First-principles data

* LiMnNaS2 in #8: PET-OMat-S (machine-learned potential) bulk modulus B0 37 GPa
* Ba2Ag2Pd2Sb3 in I-4m2: PBEsol bulk modulus B0 62 GPa
* YSi3 in Pm-3m: PBEsol bulk modulus B0 93 GPa
* As3BiGa4 in #215: GFN1-xTB (tight binding) bulk modulus B0 48 GPa
* HfCo4Ge6 in I-42m: MACE-MPA-0 (machine-learned potential) bulk modulus B0 146 GPa
* HfNTi in #129: HSE06 bulk modulus B0 206 GPa
* CaCrGe2Ir in #119: SevenNet-l3i5 (machine-learned potential) bulk modulus B0 89 GPa
* Mg2N3Ta in #15: PBEsol bulk modulus B0 156 GPa
* Ta2TiSiC4 in P3m1: PBEsol bulk modulus B0 200 GPa
* Nb11Mo in Immm: PET-MAD-S 1.6 (machine-learned potential) bulk modulus B0 112 GPa
* GdScGa in I4/mmm: PET-OMat-S (machine-learned potential) bulk modulus B0 53 GPa
* Ta3Ni in Pm-3n: r2SCAN bulk modulus B0 217 GPa
* CdCu4MgO6 in #25: SevenNet-0 (machine-learned potential) bulk modulus B0 73 GPa
* Cd7MgSeTe7 in #160: SevenNet-0 (machine-learned potential) bulk modulus B0 35 GPa
* Al2B2Ru3 in #65: r2SCAN bulk modulus B0 252 GPa
* Au2Ni3B2 in C2/m: PET-OMat-S (machine-learned potential) bulk modulus B0 182 GPa
* BiIn2LuTe4 in #10: vdW-DF-cx bulk modulus B0 37 GPa
* STi2 in #194: HSE06 bulk modulus B0 145 GPa
* IrO4Rb4 in #12: MACE-MPA-0+D3(BJ) (machine-learned potential) bulk modulus B0 32 GPa
* Cd2Mn in #123: r2SCAN (remark: not the ground state) bulk modulus B0 54 GPa
* PS2ScSe2 in #1: PET-OMat-S (machine-learned potential) bulk modulus B0 23 GPa
* Br3Cl2GeIK2 in #8: PET-OMat-S (machine-learned potential) bulk modulus B0 9 GPa
* AgBr6RbSi in #149: PBEsol bulk modulus B0 14 GPa
* Cu6PtRh in #187: PBEsol bulk modulus B0 195 GPa
* Al3Pt2 in #164: PBEsol bulk modulus B0 167 GPa
* rocksalt scandium monoantimonide: vdW-DF2 bulk modulus B0 57 GPa; vs experiment: bulk modulus = 58 GPa (powder, synchrotron X-ray diffraction under pressure)
* La2Nb2O7 in #12: MACE-MPA-0 (machine-learned potential) bulk modulus B0 74 GPa
* PdY2Zn in #123: r2SCAN bulk modulus B0 77 GPa
* Ir2MgSn2 in #59: PBEsol bulk modulus B0 140 GPa
* AsCCr4Mg2 in #164: PET-OMat-S (machine-learned potential) bulk modulus B0 57 GPa
* AsCuIn2Se2 in #119: PBEsol bulk modulus B0 60 GPa
* Ag2Te3Ti in #36: SevenNet-0 (machine-learned potential) bulk modulus B0 37 GPa